Computed values

[DFT-PBE] Ge3Si3N8 [C2, monoclinic], (010) biaxial strain, ε = +1.5%: longest distance from N to its first shell of neighbours = 1.901 Å, strain normal to the (010) plane = -1.578 %
[DFT-PBEsol] Te2SnO6 [P21/c] (remark: doubtful): hole mass (harmonic mean over directions) = 2.829 m_e
[DFT-PBE] GeBiSbTe4 [I-4m2, tetragonal], under an applied pressure of 2 GPa: volume = 32 Å³ per atom
[DFT-PBE] Co2Cu2InGa [P-6m2, hexagonal] (remark: doubtful): density of states at the Fermi level = 0.628 states/eV per atom, spin polarisation near the Fermi level = -31.73 %
[DFT-HSE06] β-InSe [P63/mmc]: calculated band gap = 1.1 eV [experiment: band gap = 1.34 eV (as the energy of the lowest free exciton, at 17 K, by optical absorption, on a single crystal)]
[PET-OMat-S (machine-learned potential)] Pb2HfZrO6 [I4mm], -1% biaxial strain in the (110) plane: volume = 15 Å³ per atom
[SCAN] ZrZnP [P-62m, hexagonal]: calculated band gap = 0.0 eV
[DFT-PBEsol] HfTaSn2S8, sheet, +0.75% biaxial strain in its plane: density of states within about 0.2 eV of the Fermi level = 0.143 states/eV per atom, energy relative to the unstrained cell = 1.043 meV/atom, mean in-plane stress, positive in tension = 0.646 N/m